Lattice constant c, by material and method

### trirutile Li2TiF6
| source | value | notes |
|---|---|---|
| HSE06 | 8.946 Å | calculated |
| PBE | 9.059 Å | calculated |
| r2SCAN | 8.876 Å | calculated |
| PBEsol | 8.909 Å | calculated |
| measured | 8.935 Å | diffraction |

### GeS2 (I-42d)
| source | value | notes |
|---|---|---|
| r2SCAN | 9.031 Å | calculated |
| HSE06 | 9.013 Å | calculated |
| PBE | 9.095 Å | calculated |
| measured | 9.14 Å | II |
| measured | 9.143 Å | diffraction |

### Li3SmBi2 (P-3m1)
| source | value | notes |
|---|---|---|
| PBEsol | 7.303 Å | calculated |
| measured | 7.362 Å | single crystal, 200 K, single-crystal X-ray diffraction |

### berlinite (AlPO4) (P3121)
| source | value | notes |
|---|---|---|
| r2SCAN | 10.97 Å | calculated |
| LDA | 10.87 Å | calculated |
| PBEsol | 11.03 Å | calculated |
| measured | 10.93 Å | low-quartz |
| measured | 10.97 Å | berlinite, 298 K, X-ray diffraction |
| measured | 10.96 Å | hexagonal |
| measured | 10.91 Å | berlinite |

### sigma-phase Ta2Al
| source | value | notes |
|---|---|---|
| optB86b-vdW | 5.187 Å | calculated |
| PBE0 | 5.191 Å | calculated |
| B3LYP | 5.228 Å | calculated |
| vdW-DF3-opt2 | 5.184 Å | calculated |
| HSE06 | 5.153 Å | calculated |
| r2SCANh | 5.177 Å | calculated |
| r2SCAN | 5.195 Å | calculated |
| vdW-DF2 | 5.302 Å | calculated |
| measured | 5.232 Å | Nb2Al type |

### SmCuSi (P63/mmc)
| source | value | notes |
|---|---|---|
| PBEsol | 8.1 Å | calculated |
| measured | 7.669 Å | diffraction |

### Pt5InAs (P4/mmm)
| source | value | notes |
|---|---|---|
| r2SCAN | 7.101 Å | calculated |
| PBE | 7.155 Å | calculated |
| measured | 7.06 Å | powder XRD |
| measured | 7.055 Å | tetragonal |

### Mo3Te4 (R-3)
| source | value | notes |
|---|---|---|
| r2SCAN | 11.9 Å | calculated |
| PBEsol | 11.74 Å | calculated |
| measured | 11.674 Å | trigonal Chevrel phase, hexagonal setting, diffraction |
| measured | 11.65 Å | - |

### Yb3AuIn3Ge2 (P-62m)
| source | value | notes |
|---|---|---|
| r2SCAN | 4.395 Å | calculated |
| measured | 4.421 Å | single crystal, single-crystal X-ray diffraction |

### Zr5AlSn3 (P63/mcm)
| source | value | notes |
|---|---|---|
| r2SCAN | 5.898 Å | calculated |
| measured | 5.866 Å | polycrystal, X-ray powder diffraction |
| measured | 5.871 Å | diffraction |

### FeGa (R-3m)
| source | value | notes |
|---|---|---|
| PBEsol | 7.567 Å | calculated |
| r2SCAN | 7.696 Å | calculated |
| measured | 7.764 Å | powder diffraction refinement |

### 27H-SiC (P3m1)
| source | value | notes |
|---|---|---|
| HSE06 | 67.86 Å | calculated |
| measured | 67.996 Å | 27H |

### EuCuSF (P4/nmm)
| source | value | notes |
|---|---|---|
| PBEsol | 8.467 Å | calculated |
| measured | 8.642 Å | diffraction |
| measured | 8.643 Å | - |

### LuBi2O4Cl (P4/mmm)
| source | value | notes |
|---|---|---|
| HSE06 | 8.978 Å | calculated |
| PBEsol | 8.805 Å | calculated |
| PBE | 9.041 Å | calculated |
| measured | 8.856 Å | diffraction |

### Y3Au4 (R-3)
| source | value | notes |
|---|---|---|
| r2SCAN | 6.016 Å | calculated |
| measured | 5.964 Å | 296 K, X-ray diffraction |

### TmMnO3 (P63cm)
| source | value | notes |
|---|---|---|
| PBE+U | 11.47 Å | calculated |
| measured | 11.37 Å | hexagonal |
| measured | 11.4 Å | hexagonal, LuMnO3 type, 298 K, cooled from 1100 °C, X-ray diffraction |
| measured | 11.383 Å | polycrystal, X-ray diffraction |